La2FeAlO6 (lanthanum iron aluminum oxide) [R-3] | r²SCAN+U | atomic volume: 11.6 Å³/atom
CaB2O4 [P21/c] | r2SCAN meta-GGA | atomic volume: 9.0 Å³/atom [lab value: CaB2O4 (Pccn): volume 10.35 Å³/atom (diffraction)]